First-principles data

DFT-HSE06 gives 27H-SiC in P3m1 (-0.5% uniaxial strain along [11-20]) a lattice parameter a of 3.072 Å, a unit-cell parameter c of 67.88 Å, a crystallographic density Dx of 3.250 g/cc, a nearest-neighbor distance averaged over all atoms of 1.878 Å, a shortest Si–X distance (X in the first shell) of 1.877 Å and a maximum distance from Si to its first-shell neighbors of 1.890 Å. In experiments on unstrained SiC (27H, P3m1), a = 3.079, c = 67.996 Å. In experiments on unstrained SiC (phase not stated), the density is 3.21 g/cm³ (platelets). B3LYP predicts that rokühnite (H4FeO2Cl2) (+1.5% uniaxial strain along [001]) has a net magnetization of 0.44 μ_B/atom. As measured, unstrained H4FeO2Cl2 (C2/m) has a saturation moment per atom of 0.4722 μB (in a saturating field, 4 K, static-field magnetization). rev-vdW-DF2 gives monoclinic FePdSe4 in #12 (spins up-up-down) a net magnetization of 0.06 μ_B/atom. DFT-PBEsol predicts that cubic TaIrCu4 in #216 has a ΔEf of -0.15 eV atom⁻¹. DFT-PBEsol predicts that tetragonal TiNbSb in #107 has a cell volume per atom of 18.1 Å³ per atom. DFT-r2SCAN predicts that tetragonal MgCoO2 in #123 (remark: not the ground state) has a net magnetization of 0.70 μ_B/atom. WC predicts that tetragonal Pd2Ni in #139 (spins ferromagnetic) has a net magnetization of 0.49 μ_B/atom. DFT-r2SCAN gives cubic CaAg in #221 a DOS within ~0.2 eV of EF of 0.737 states/eV per atom, a mean Fermi velocity ⟨vF⟩ of 6.468 10⁵ m/s, a G_Hill of 17.05 GPa, a Hill Young's modulus EH of 44.84 GPa, an elastic constant C11 of 59.57 GPa and an elastic constant C12 of 30.90 GPa.